Calculated properties

Crystal	Symmetry	Case	Method	Remark	Result	experiment
tetragonal Al₂S₂Te	I4₁md	-	DFT-PBEsol	-	cell volume per atom 24.9 A^3/atom	-
MgGa2SiN4	Pmm2	-	DFT (r2SCAN)	-	cell volume per atom 11.1 A^3/atom	-
tetragonal BeAg₂TiS₄	I4̄2m	-3% uniaxial deformation along [100]	PET-OMat-S (machine-learned potential)	without LO-TO splitting	maximum zone-center phonon frequency (no LO-TO splitting) 474 cm^-1	-
hexagonal Hf₄AgZnN₂	P6̄m2	-	PET-MAD-S 1.6 (machine-learned potential)	-	cell volume per atom 15.7 A^3/atom	-
tetragonal BeCu₂SnTe₄	I4̄	-0.8% uniaxial deformation along [100]	DFT (r2SCAN)	-	calculated lowest direct bandgap 0.444 eV	-
C54 TiGe₂	Fddd	uniaxial ε_[001] = -1.5%, ε_⊥ = 0	DFT (r2SCAN)	-	lowest optical phonon frequency at Γ (imaginary shown as negative) 98.62 cm^-1	-
rhombohedral Cr₂MoMn	R3̄m	-	SCAN+rVV10	doubtful: it includes the strain energy of another functional's geometry	formation energy 0.14 eV atom⁻¹	-
triclinic AlTeSe	P1	-	DFT-PBEsol	-	lowest optical phonon frequency at Γ (imaginary shown as negative) 57.66 cm^-1	-
moganite (SiO2)	C2/c	+3% biaxial strain in the (100) plane, other dimensions held	DFT-PBEsol	-	calculated lowest direct bandgap 5.856 eV	unstrained SiO2 (P42/mnm): optical gap = 8.75 eV (single crystal, 290 K, optical absorption threshold)
hexagonal Sc₂N	P6₃mc	+3.6% (112̄0) biaxial strain	DFT (r2SCAN)	-	average DOS within approximately ±0.2 eV of the Fermi level 0.787 states/eV per atom; energy difference ΔE with respect to the unstrained lattice 28.17 meV per atom; average in-plane stress (tensile positive) 7.309 GPa	-
tetragonal Ge₅Si	I4̄m2	+0.8% (001) biaxial strain	DFT-PBEsol	-	cell volume per atom 22.5 A^3/atom	-
hexagonal NdHI₂	P6₃/mmc	under +0.75% shear between [112̄0] and [0001]	MACE-MPA-0+D3(BJ) (machine-learned potential)	-	energy difference ΔE with respect to the unstrained lattice 0.038 meV per atom; stress in shear 0.054 GPa	-
tetragonal LaRu₂In₂C	P4/mmm	-	r²SCAN+SOC	-	formation energy -0.25 eV atom⁻¹	-
rhombohedral LaFClI	R3m	+0.75% (0001) biaxial strain	HSE06+D3	-	cell parameter a 4.257 Å; c 21.89 Å; theoretical density 4.643 g/cm³; mean NN distance 2.805 Å; shortest Cl–X distance (X in the first shell) 2.974 Å; maximum first-shell Cl–neighbour separation r_max 2.980 Å	-
monoclinic CaNi₃ZnAl	P2/m	-1.5% uniaxial deformation along [100]	BEEF-vdW	-	average DOS within approximately ±0.2 eV of the Fermi level 0.561 states/eV per atom; energy difference ΔE with respect to the unstrained lattice 1.365 meV per atom; applied uniaxial stress (σ > 0 for tension) -1.901 GPa	-
IrNiCu	P3m1	-	MACE-MPA-0 (machine-learned potential)	-	lowest optical phonon frequency at Γ (imaginary shown as negative) 96.15 cm^-1	-